DFT results

Cu₂BaSe₂ in I4/mmm, -0.5% (001) biaxial strain by MACE-MPA-0 (machine-learned potential) → cell volume per atom 22.2 Å^3/atom [expt.: unstrained Cu2BaSe2 (I4/mmm): volume 21.52 Å³/atom (diffraction)]
zincblende boron monophosphide by GLLB-SC → harmonic mean of the directional hole effective masses 0.282 m_e
IrPtAl2 in P4/mmm by GGA-PBEsol → DOS within ~0.2 eV of EF 0.231 states/eV per atom, average Fermi velocity 8.888 10⁵ m/s, GH 92.04 GPa, VRH-averaged elastic modulus E 242.6 GPa, elastic stiffness c11 393.0 GPa, elastic stiffness c12 108.9 GPa
zinc-blende CdSe in F-43m by rSCAN → harmonic mean of the directional hole effective masses 0.222 m_e [expt.: CdSe (wurtzite, P63mc): hole mass 0.63 m_e (density-of-states, valence band v1)]
GeSiO4 in Cmmm by PBEsol on HSE06 bands+SOC → isotropic average of the electron mobility at T = 300 K 323.6 cm2/V·s
LaAl2 in Fd-3m, on the lattice of CaAl2 by LDA → DOS within ~0.2 eV of EF 0.608 states/eV per atom
B2 ruthenium monoaluminide, +1.6% (001) biaxial strain by GGA-PBEsol (remark: doubtful) → E_strained − E_unstrained 6.745 meV atom⁻¹
cubic BaF2 in Fm-3m, +1.5% uniaxial strain along [110] by GGA-PBEsol → conduction-band effective mass 0.48 m_e
rocksalt lead sulphide, relaxed from the rocksalt structure by PET-OMAD-S (machine-learned potential) → longitudinal acoustic velocity (polycrystalline average) 3.354 km s⁻¹, vt (polycrystal) 1.808 km s⁻¹, Debye temperature from elastic constants 203.5 K [expt.: longitudinal speed of sound 3460 m/s (NaCl type), transverse speed of sound 2.05 km/s (from the shear modulus and density), Debye temperature 229 K (rock salt, 300 K)]
B1 tantalum(IV) carbide by CHGNet 0.3.0 (machine-learned potential) → cell volume per atom 11.3 Å^3/atom [expt.: volume 11.04 Å³/atom (diffraction)]
IrAl₂Nb in P4/mmm by r²SCAN → B0 192 GPa
B2 GaCo in Pm-3m by GGA-PBEsol → Debye temperature from elastic constants 419.8 K